DFT results

β-Ge3N4 [P63/m], (0001) surface, 7.8 Å film | GGA-PBE | ionisation energy 5.9 eV
orthorhombic barium dihydride(010) surface, 6.2 Å film | GGA-PBEsol | ionisation energy 3.6 eV
zirconium pentatelluride [Cmcm, #63], free-standing 2D crystal, 2 layers | GGA-PBEsol (remark: doubtful: the k-points may have missed a band edge, or a crossing of bands) | ionisation energy 4.5 eV
o-hafnium(IV) oxide(100) surface [Pca21, #29], 10.4 Å film | HSE06@PBE | ionisation energy 8.3 eV
CdCl2 [R-3m], sheet, 1 layer | r2SCAN+D3(BJ) | ionisation energy 8.4 eV
Sr2CN2Cl2(010) surface [C2/m, #12], 4.2 Å film | GGA-PBEsol | ionisation energy 5.3 eV
gallium monoselenide [P-6m2, #187], free-standing 2D crystal, 3 layers | r2SCAN+rVV10 | ionisation energy 5.6 eV [experimental value: GaSe (P-6m2): ionisation energy 5.4 eV (ultraviolet photoemission in ultrahigh vacuum)]
ordered PtS0.4Se1.6 [C2/m, #12], free-standing 2D crystal, 1 layer | optB88-vdW | ionisation energy 5.7 eV
rock-salt barium monoselenide(001) surface [Fm-3m, #225], 13.1 Å film | GGA-PBEsol | ionisation energy 4.3 eV [experimental value: BaSe (cubic, Fm-3m): ionisation energy 4.7 eV (298 K, photoelectric threshold)]
4H-SnS2 [P63mc], sheet, 1 layer | PBE+D3(BJ) | ionisation energy 6.7 eV [experimental value: SnS2 (P-3m1): ionisation energy 6.44 eV (single crystal, 300 K, slight surface contamination, possible band bending, XPS)]
Cd3SeTe2(010) surface [Imm2, #44], 20.2 Å film | GGA-PBEsol | ionisation energy 5.3 eV
Bi2Sb2S3Te2Se [Cm, #8], free-standing 2D crystal, 1 layer | HSE06@PBE (remark: doubtful) | ionisation energy 5.4 eV